Calculated properties

Mg3Zn5S7Se (P3m1), +1% biaxial strain in the (11-20) plane | PET-OMat-S (machine-learned potential) | E(ε) − E(0) 1.413 meV per atom | direction-averaged in-plane stress σip (positive for tension) 1.059 GPa
KBe2BO3F2 (R32) | DFT (PBEsol) | electron effective mass m* 0.58 m_0
MoWTe4, two-dimensional crystal, isotropic in-plane strain of +0.8% | Stillinger-Weber (force field) | E(ε) − E(0) 1.514 meV per atom | average in-plane stress σ2D (+ tensile, − compressive) 0.812 N/m
rocksalt lead selenide | DFT (LDA) | Voigt–Reuss–Hill shear modulus 32.21 GPa | VRH-averaged elastic modulus E 81.72 GPa | elastic stiffness coefficient c11 152.7 GPa | elastic stiffness coefficient c12 11.86 GPa | elastic stiffness coefficient c44 17.90 GPa | Poisson's ratio (Voigt–Reuss–Hill average) 0.269; vs lab value: shear modulus = 25.4 GPa, Young's modulus = 65.2 GPa (300 K, from measured sound speeds, ultrasonic pulse-echo), C11 = 123.7 GPa (rock salt, 298 K), C12 = 19.3 GPa (300 K), C44 = 16 GPa (cubic), Poisson's ratio = 0.29 (300 K, ultrasonic pulse-echo)
orthorhombic SnGeO2S2 (Cmmm, #65) | DFT (PBE) | distance from germanium to the furthest atom in its first coordination sphere 2.032 angstrom
tetragonal AlCuNiTi (P4mm, #99), (001) plane strained biaxially by +2.4%, remaining dimensions unchanged | EAM (force field) (remark: doubtful: it relaxed to a cell whose proportions differ from the given one's by over 8%) | E(ε) − E(0) 9.720 meV per atom | direction-averaged in-plane stress σip (positive for tension) 4.360 GPa
rhombohedral In8TeSSe6 (R3m, #160) | PBE+D3(BJ) | compression modulus 26 GPa
trigonal Cd2Hg2S3Se (P3m1, #156), (11-20)-plane biaxial strain: -1% | DFT (PBEsol) | E(ε) − E(0) 1.239 meV per atom | direction-averaged in-plane stress σip (positive for tension) -0.711 GPa